Mo3WReS9Te (space group Cm) / r2SCAN+D3(BJ) / density of states within about 0.4 eV of the Fermi level 0.377 states/eV per atom / spin polarisation near the Fermi level 10.37 % / largest spin moment on one atom 0.438 μB / energy of mixing from Mo4ReS9Te and W4ReS9Te in the Cm structure -3.939 meV/atom
Pb$_5$Se$_7$Sn$_2$(010) surface (space group #12), 13.4 Å thick film / DFT (PBEsol) / electron affinity 3.80 eV
Ti5Pt3 (space group Cmmm) / MACE-MPA-0 (machine-learned potential) / elastic Debye temperature 227.1 K
FeLa$_2$LiO$_6$ (space group #148), $\mathrm{Mg_{Fe}}$, substituted fraction x = 1/4 / DD-r2SCANH (remark: not the ground state) / calculated widest gap near the Fermi level 1.081 eV / calculated gap between filled and empty levels 0.785 eV / net spin moment of the cell 6 μB / largest spin moment on one atom 2.696 μB
Ag$_2$Ni$_3$Pd$_3$Sn$_4$ (space group #10), $\mathrm{v_{Ag}}$ (q = 0) (site 2 of 2), 24-atom host supercell, chemical potentials taken from the elemental phases / r2SCAN+rVV10 (remark: doubtful: it includes the strain energy of another functional's geometry) / formation energy 0.49 eV
GeWZr (space group #62) / r2SCAN+SOC (remark: doubtful: it includes the strain energy of another functional's geometry) / formation energy -0.53 eV/atom
CaPdPtGe2 (space group I-4m2), neutral Ge vacancy, 25-atom cell, from the pure elements / DFT (PBEsol) / formation energy 1.58 eV
BiNbO$_4$ (space group #2) / r2SCAN+rVV10 / calculated widest gap near the Fermi level 3.154 eV / calculated gap between filled and empty levels 3.154 eV [measured: band gap 3.36 eV (powder, diffuse reflectance)]